Task: estimate the MACE-MPA-0 (machine-learned potential) result for RbInS2 (space group I4/mcm).
Answer: bulk modulus 22 GPa

Q: What does DFT-PBEsol give for Fe2TeSe (space group R-3m) (remark: doubtful)?
A: The volume is 15.7 Å³ per atom.

Task: estimate the r²SCAN+SOC result for WMoGe$_{2}$Si$_{2}$ (space group P4mm, #99).
Answer: density of states within about 0.2 eV of the Fermi level 0.109 states/eV per atom

Q: What does DFT-PBE give for In$_{2}$GaAs$_{3}$ (space group Cmc2$_{1}$, #36)?
A: The formation energy is -0.26 eV per atom.

Task: estimate the PET-OMat-S (machine-learned potential) result for CuPt-ordered InGaSb$_{2}$ (biaxially strained by -1.2% in the (0001) plane).
Answer: energy relative to the unstrained cell 2.666 meV/atom and mean in-plane stress, positive in tension -1.067 GPa

Q: What does DFT (LDA) give for Re$_{2}$S$_{3}$Te (space group P3m1, #156) (at the lattice parameters of W$_{2}$S$_{3}$Te)?
A: The magnetic moment is 0.00 μB per atom.

Q: What does PET-OMat-S+D3(BJ) (machine-learned potential) give for LaAgSe$_{2}$ (space group P2$_{1}$2$_{1}$2$_{1}$, #19)?
A: The lowest optical phonon at the zone centre (negative if imaginary) is 29.28 cm⁻¹.

Task: estimate the r²SCAN+D3(BJ) result for InNbS$_{4}$ (space group I$\bar{4}$, #82).
Answer: volume 26.5 Å³ per atom

Task: estimate the AM05 result for Rb$_{2}$InScSe$_{4}$ (space group I$\bar{4}$2m, #121) (remark: without LO-TO splitting).
Answer: highest zone-center phonon 269 cm⁻¹

Task: estimate the SevenNet-l3i5 (machine-learned potential) result for Ba$_{2}$BiNbO$_{6}$ (space group P4/mmm, #123) (remark: without LO-TO splitting).
Answer: highest zone-center phonon 635 cm⁻¹

Q: What does PET-OMAD-S (machine-learned potential) give for Cd3HgZn2Se6 (space group Cm)?
A: The formation energy is -0.52 eV per atom.

Task: estimate the DFT-r2SCAN result for Sc$_{2}$InN$_{3}$ (space group P$\bar{3}$m1, #164) (biaxially strained by +1% in the (10$\bar{1}$0) plane).
Answer: lattice constant c 15.80 Å, density 5.706 g/cm³, mean distance to the nearest neighbour 2.259 Å, shortest distance from N to its first shell of neighbours 2.243 Å, longest distance from N to its first shell of neighbours 2.336 Å and strain normal to the (10-10) plane -0.521 %

Task: estimate the GFN1-xTB (tight binding) result for PdCo$_{3}$Si$_{4}$ (space group R3, #146).
Answer: bulk modulus 163 GPa

Task: estimate the DFT-r2SCAN result for Cd$_{2}$SSe (space group R3m, #160) (remark: without LO-TO splitting).
Answer: highest zone-center phonon 263 cm⁻¹

Task: estimate the DFT-PBEsol result for Ta2NbWCo12 (space group I4/mmm) (+1.6% biaxial strain in the (001) plane, other dimensions held).
Answer: density of states within about 0.4 eV of the Fermi level 1.025 states/eV per atom, energy relative to the unstrained cell 10.92 meV/atom and mean in-plane stress, positive in tension 9.344 GPa

Task: estimate the DFT-PBE result for Cs$_{2}$MoTlF$_{6}$ (space group Fm$\bar{3}$m, #225).
Answer: bulk modulus 31 GPa

Task: estimate the DFT-PBEsol result for In3GaAl2N6 (space group P3m1) (P3m1 order with 0% unlike pairs).
Answer: volume 13.1 Å³ per atom

Q: What does DFT-PBE give for HfTaV$_{2}$Si$_{4}$ (space group Pmmm, #47)?
A: The density of states within about 0.2 eV of the Fermi level is 0.613 states/eV per atom.

Task: estimate the PET-OMat-S (machine-learned potential) result for TiNbNi$_{3}$Al$_{3}$ (space group R3m, #160).
Answer: bulk modulus 139 GPa

Task: estimate the PET-OMat-S (machine-learned potential) result for Cd$_{6}$S$_{3}$SeTe$_{2}$ (space group P3m1, #156).
Answer: volume 30.0 Å³ per atom

Q: What does DFT-PBEsol give for Mn$_{2}$GaAlPb$_{2}$ (space group P4mm, #99)?
A: The magnetic moment is 0.77 μB per atom.

Q: What does DFT-PBEsol give for LiSbZr$_{2}$O$_{6}$ (space group C2/m, #12)?
A: The formation energy is -2.64 eV per atom.

Q: What does DFT-PBE give for InGa$_{3}$N$_{3}$Sb (space group Pmm2, #25) (uniaxial [100] strain of +0.8%)?
A: The volume is 16.1 Å³ per atom.

Q: What does DFT-PBE give for Ge$_{3}$SiO$_{8}$ (space group C2, #5) (biaxially strained by -0.8% in the (010) plane)?
A: The electron effective mass is 0.52 electron masses.

Q: What does GW (G₀W₀@PBE) give for WMoSe$_{4}$ (space group P$\bar{6}$m2, #187) (biaxially strained by -1% in the (0001) plane)?
A: The calculated band gap is 1.20 eV.
Measurements on Mo0.5W0.5Se2 (monolayer, P63/mmc) find an optical gap of 1.57 eV (monolayer, 300 K, photoluminescence).

Task: estimate the DFT-PBEsol result for AuAgPb3 (space group C2) (-4.5% uniaxial strain along [001]).
Answer: volume 25.2 Å³ per atom

Task: estimate the EAM (force field) result for Zr4Mo5Fe3 (space group C2/m) (-1% uniaxial strain along [010]).
Answer: volume 16.4 Å³ per atom

Task: estimate the DFT-PBEsol result for Co$_{2}$NiCu (space group I4/mmm, #139).
Answer: Drude plasma energy (along c) 6.103 eV, resistivity times mean free path, ρλ (mean over directions) 6.423 10⁻¹⁶ Ω m², resistivity times mean free path, ρλ (in the basal plane) 6.173 10⁻¹⁶ Ω m² and resistivity times mean free path, ρλ (along c) 6.988 10⁻¹⁶ Ω m²

Q: What does DFT-PBE give for CuSbS2 (space group R-3m)?
A: The density is 5.415 g/cm³, the mean distance to the nearest neighbour is 2.630 Å, the lattice constant a is 3.844 Å, the lattice constant c is 17.93 Å and the mean distance from the Cu site to its 6 nearest neighbours is 2.580 Å.
As measured, CuSbS2 (chalcostibite, Pnma) has a density of 4.959 g/cm³ (natural mineral, specific gravity).

Q: What does MACE-MPA-0 (machine-learned potential) give for Li2AgAl3O6 (space group C2/m) (-2.4% biaxial strain in the (001) plane)?
A: The energy relative to the unstrained cell is 9.127 meV/atom and the mean in-plane stress, positive in tension is -6.646 GPa.

Task: estimate the AM05 result for M'-YTaO4 (space group P2/c) (-1% biaxial strain in the (100) plane).
Answer: volume 12.0 Å³ per atom
When unstrained YTaO4 (P2/c) is measured, the volume is 12.21 Å³/atom (diffraction).

Task: estimate the MACE-MPA-0 (machine-learned potential) result for cubic Laves phase ZrV$_{2}$ (biaxially strained by +1.2% in the (001) plane).
Answer: volume 16.7 Å³ per atom
In experiments on unstrained ZrV2 (Fd-3m), the volume is 17.01 Å³/atom (diffraction).